First-principles data

crystal; symmetry; case; expt.; functional; remark; result
tetragonal WRu3Al2; #123; -; -; GGA-PBEsol; -; "mean density of states in a window of roughly ±0.2 eV centred on E_F 0.565 states/eV per atom; VRH shear modulus G 115.1 GPa; E_VRH 298.8 GPa; stiffness matrix element C11 357.9 GPa; stiffness matrix element C12 171.0 GPa; stiffness matrix element C13 199.1 GPa"
BSi2Bi; I-42d; -; -; DFT-LDA; -; mean density of states in a window of roughly ±0.2 eV centred on E_F 0.155 states/eV per atom
tetragonal Fe3Zn; #123; -; -; GGA-PBEsol; doubtful: it relaxed to a cell whose proportions differ from the given one's by over 8%; "mean density of states in a window of roughly ±0.2 eV centred on E_F 0.925 states/eV per atom; Fermi-surface average of v_F 2.714 10⁵ m/s; spin polarization ratio near the Fermi energy 3.55 %; maximum local spin moment 1.795 μ_B"
tetragonal ScNb2Mn3; #123; -; -; GGA-PBEsol; -; "mean density of states in a window of roughly ±0.2 eV centred on E_F 0.911 states/eV per atom; spin polarization ratio near the Fermi energy -47.32 %; maximum local spin moment 0.598 μ_B"
YCuGe; P63mc; on the lattice of YAuGe; -; r²SCAN; -; mean density of states in a window of roughly ±0.2 eV centred on E_F 0.145 states/eV per atom
rhombohedral ZrSe2; #160; lattice parameters set to MoSe2 values; -; DFT-LDA; -; "mean density of states in a window of roughly ±0.2 eV centred on E_F 0.665 states/eV per atom; Fermi-surface average of v_F 2.907 10⁵ m/s"
tetragonal AuCu4; #87; -; -; HSE; -; mean density of states in a window of roughly ±0.2 eV centred on E_F 0.231 states/eV per atom
rhombohedral Ta2MoN3; #155; -1% strain applied along the [0001] axis; -; r2SCAN+SOC; -; "mean density of states in a window of roughly ±0.2 eV centred on E_F 0.357 states/eV per atom; elastic strain energy 2.323 meV atom⁻¹; uniaxial tensile stress (negative in compression) -7.132 GPa"
L12 TaCo3; -; biaxially strained by +2.4% in the (111) plane; -; HSE; -; "mean density of states in a window of roughly ±0.2 eV centred on E_F 0.360 states/eV per atom; Fermi-surface average of v_F 4.279 10⁵ m/s; elastic strain energy 23.71 meV atom⁻¹; average in-plane normal stress (+ tensile, − compressive) 12.97 GPa"
tetragonal Ba2AgAu4Sb3; #115; -; -; PBEsol+D3(BJ); -; mean density of states in a window of roughly ±0.2 eV centred on E_F 0.273 states/eV per atom
hexagonal LaRh3Ga2; #191; -; -; GGA-PBEsol; doubtful; mean density of states in a window of roughly ±0.2 eV centred on E_F 0.594 states/eV per atom
monoclinic ZrTiTe4; #12; at 2 GPa; -; HSE06+D3(BJ); -; mean density of states in a window of roughly ±0.2 eV centred on E_F 0.228 states/eV per atom
τ-MnAl; P4/mmm; +0.5% uniaxial strain along [100]; unstrained MnAl (τ, P4/mmm): ordered moment 1.94 μB (for Mn); r²SCAN; -; "mean density of states in a window of roughly ±0.2 eV centred on E_F 0.515 states/eV per atom; Fermi-surface average of v_F 5.333 10⁵ m/s; spin polarization ratio near the Fermi energy -45.28 %; maximum local spin moment 2.881 μ_B; elastic strain energy 0.237 meV atom⁻¹; uniaxial tensile stress (negative in compression) 1.086 GPa"
cubic BaOsO3; -; at 4 GPa; -; HSE; -; mean density of states in a window of roughly ±0.2 eV centred on E_F 0.649 states/eV per atom
L12 Pt3Sn; -; -; -; HSE; -; "mean density of states in a window of roughly ±0.2 eV centred on E_F 0.219 states/eV per atom; Fermi-surface average of v_F 3.881 10⁵ m/s"
monoclinic Cu4Pt; #12; -; -; HSE; -; mean density of states in a window of roughly ±0.2 eV centred on E_F 0.242 states/eV per atom
La2Rh2Ag; P2/m; +2.4% biaxial strain in the (001) plane; -; r2SCAN+SOC; -; mean density of states in a window of roughly ±0.2 eV centred on E_F 0.587 states/eV per atom
tetragonal FeNi2Cu; #123; lattice parameters set to FePd2Cu values; -; DFT-LDA; -; "mean density of states in a window of roughly ±0.2 eV centred on E_F 1.002 states/eV per atom; Fermi-surface average of v_F 3.088 10⁵ m/s; spin polarization ratio near the Fermi energy -61.77 %; maximum local spin moment 2.779 μ_B"
trigonal YGa2Si2; #164; -; -; GGA-PBEsol; -; "mean density of states in a window of roughly ±0.2 eV centred on E_F 0.283 states/eV per atom; VRH shear modulus G 40.56 GPa; E_VRH 104.3 GPa; stiffness matrix element C11 132.6 GPa; stiffness matrix element C12 64.47 GPa; stiffness matrix element C13 56.20 GPa"
orthorhombic CoNiB2; #38; -; -; GGA-PBEsol; -; "mean density of states in a window of roughly ±0.2 eV centred on E_F 0.512 states/eV per atom; Fermi-surface average of v_F 3.295 10⁵ m/s; VRH shear modulus G 139.2 GPa; E_VRH 362.3 GPa; directionally averaged bare plasma frequency 4.888 eV; direction-averaged ρλ 7.897 10⁻¹⁶ Ω m²"
orthorhombic NbPt2; #71; shear strain of +1.5% between the [100] and [001] directions; -; r2SCAN+D3(BJ)+SOC; -; "mean density of states in a window of roughly ±0.2 eV centred on E_F 0.518 states/eV per atom; Fermi-surface average of v_F 6.226 10⁵ m/s; elastic strain energy 0.944 meV atom⁻¹; shear stress 1.272 GPa"
Nb4Ru3Al; P4/mmm; -; -; AM05; -; mean density of states in a window of roughly ±0.2 eV centred on E_F 1.084 states/eV per atom
tetragonal Sc4TiN4; #87; -; -; DFT-LDA; -; mean density of states in a window of roughly ±0.2 eV centred on E_F 0.385 states/eV per atom
monoclinic Zr3Ti3C4; #5; -; -; r²SCAN; -; mean density of states in a window of roughly ±0.2 eV centred on E_F 0.594 states/eV per atom
CoCu2Pd2; P3m1; at 16 GPa; -; HISS; -; "mean density of states in a window of roughly ±0.2 eV centred on E_F 0.230 states/eV per atom; spin polarization ratio near the Fermi energy -24.37 %; maximum local spin moment 2.145 μ_B"
hexagonal close-packed Ru; -; -1.5% strain applied along the [11-20] axis; -; GGA-PBEsol; -; "mean density of states in a window of roughly ±0.2 eV centred on E_F 0.778 states/eV per atom; Fermi-surface average of v_F 6.707 10⁵ m/s; uniaxial tensile stress (negative in compression) -8.834 GPa"
PbSi4C2Ge3; Imm2; -; -; HISS; -; mean density of states in a window of roughly ±0.2 eV centred on E_F 0.100 states/eV per atom
tetragonal CaHf2Pt3; #123; -; -; optB88-vdW; -; mean density of states in a window of roughly ±0.2 eV centred on E_F 0.595 states/eV per atom
cubic Al; #225; -1.2% strain applied along the [111] axis; unstrained Al (Fm-3m): plasma energy 15.2 eV (from fit of measured dielectric function to free-electron model, optical), plasma energy 12.5 eV (298 K, intraband Drude strength, optical), plasma energy 14.8 eV, product of resistivity and mean free path 7.6 10⁻¹⁶ Ω m² (single crystal, by Fuchs' model, residual resistivity against thickness); WC; -; "mean density of states in a window of roughly ±0.2 eV centred on E_F 0.377 states/eV per atom; Fermi-surface average of v_F 14.91 10⁵ m/s; directionally averaged bare plasma frequency 12.44 eV; free-carrier plasma energy in the ab plane 12.54 eV; bare c-axis plasma frequency ω_p,c 12.23 eV; direction-averaged ρλ 5.003 10⁻¹⁶ Ω m²"
tetragonal ScRh2PtB; #123; -; -; GGA-PBEsol; -; "mean density of states in a window of roughly ±0.2 eV centred on E_F 0.054 states/eV per atom; VRH shear modulus G 94.19 GPa; E_VRH 247.0 GPa; stiffness matrix element C11 386.9 GPa; stiffness matrix element C12 136.4 GPa; stiffness matrix element C13 119.9 GPa"
tetragonal TiAu2; #139; biaxially strained by -2.4% in the (100) plane; -; r2SCAN+D3(BJ); -; "mean density of states in a window of roughly ±0.2 eV centred on E_F 0.445 states/eV per atom; Fermi-surface average of v_F 3.101 10⁵ m/s; spin polarization ratio near the Fermi energy 35.50 %; maximum local spin moment 0.431 μ_B"
hexagonal V2RhC; #194; -; -; DFT-LDA; -; mean density of states in a window of roughly ±0.2 eV centred on E_F 0.778 states/eV per atom